Calculated properties

According to HISS, strontium hafnate (Pnma) (at the r²SCAN equilibrium geometry) has a theoretical E_gap of 6.7 eV. In the lab, SrHfO3 (Pnma) shows a band gap of 6.1 eV (film, spectroscopic ellipsometry).
According to DD-r2SCANH with spin-orbit coupling, Rb3Nb2AsSe11 (Cc) (using the r2SCAN-rVV10 relaxed structure) has a theoretical direct gap E_g^dir of 2.29 eV.
At the DFT-LDA level, Ba3Er2P4S16 (Pbcn) (remark: 4f levels left out) shows a theoretical E_gap of 2.2 eV.
According to revPBE+D3, Tl2O3 (Ia-3) has a lattice parameter a of 10.708 Å. Experiment gives it a = 10.536 Å (diffraction).
At the DD-r2SCANH with spin-orbit coupling level, K2AgVS4 (Fddd) (on the r2SCAN+rVV10 structure) shows a theoretical direct gap E_g^dir of 3.06 eV.
According to HSEsol, Ce3Ga3Ge2O10S3 (P-62c) has a heat of formation of -2.4 eV per atom.
At the HSE06+D3 level, Mn3B4 (Immm) shows a net spin moment of 1.1 μB/atom.
According to DFT (PBEsol), inverse spinel magnesium ferrite (Imma) (remark: without LO-TO splitting) has a highest phonon wavenumber at q = 0 (without LO–TO splitting) of 626 cm-1.
At the AM05 level, B2 LaAg shows a heat of formation of -0.2 eV per atom.
At the revTPSS level, 1T-vanadium diselenide shows a net spin moment of 0.2 μB/atom.
At the SCAN level, ferroelectric lithium niobate (R3c) shows a cell volume per atom of 11 A^3/atom. In experiments on LiNbO3 (R3c), the volume is 10.62 Å³/atom (300 K, diffraction).
According to HSEsol, potassium triniobate (Cmcm) (remark: without LO-TO splitting) has a highest phonon wavenumber at q = 0 (without LO–TO splitting) of 1033 cm-1.
According to r2SCANh, orthorhombic cadmium stannate has a heat of formation of -1.5 eV per atom.
According to hybrid DFT (HSE06), dysprosium gallium garnet (Dy3Ga5O12) (HSE06+D3-optimized structure) has an electronic dielectric constant of 3.67.
According to PBE+D3, the Ti-Au compound TiAu2 (I4/mmm) has a lattice parameter a of 3.414 Å and a c-axis length of 8.508 Å. When TiAu2 (I4/mmm) is measured, a = 3.43 Å.
According to DFT-LDA, rock-salt magnesium sulfide has an ω_max(Γ) with LO-TO splitting of 404 cm-1 and a wavenumber of the LO mode at the zone centre of 404 cm-1. Experimentally, MgS (Fm-3m) has a zone-centre LO phonon of 430 cm⁻¹ (NaCl type).
According to PBE0, 2-manganese tetraphosphide has a lattice parameter a of 5.068 Å, a lattice constant b of 5.781 Å, a c-axis length of 5.826 Å, an angle between the b and c axes of 107.46 °, an angle β between lattice vectors a and c of 115.96 ° and an interaxial angle gamma of 93.79 °. Measurements on it find a = 5.861, b = 5.104, c = 5.836 Å (diffraction, on the paper's own axes).
At the PET-OMATPES (a learned potential that was trained on r2SCAN), at its own relaxed structure and not DFT's level, the Nb-Ni compound NbNi3 (Pmmn) shows a cell volume per atom of 12 A^3/atom. When it is measured, the volume is 12.32 Å³/atom (diffraction).
At the HSE06 with spin-orbit coupling level, Cd12Ge17B8O58 (P-4) (on the r2SCAN structure) shows a theoretical E_gap of 3.8 eV. In experiments on Cd12Ge17B8O58 (phase not stated), the band gap is 4.27 eV (powder).
At the revTPSS level, Na2SrGeS4 (R3c) shows a heat of formation of -1.3 eV per atom.
According to OFR2, cubic copper nitride has a cell volume per atom of 13 A^3/atom. When it is measured, the volume is 13.87 Å³/atom (diffraction).
According to DFT (PBE), CsCl-type TlBr (Pm-3m) has a cell volume per atom of 33 A^3/atom. Experiment gives it a volume of 31.52 Å³/atom (diffraction).
According to vdW-DF3-opt2, H4B2O4 (P21/c) has a cell volume per atom of 9 A^3/atom. When H4B2O4 (P21/c) is measured, the volume is 8.98 Å³/atom (273 K, diffraction).
At the SCAN level, orthorhombic strontium zirconate (Pnma) shows a lattice parameter a of 5.834 Å, a lattice constant b of 8.191 Å and a c-axis length of 5.784 Å. Measurements on it find a = 4.1 Å (perovskite, on the paper's own axes).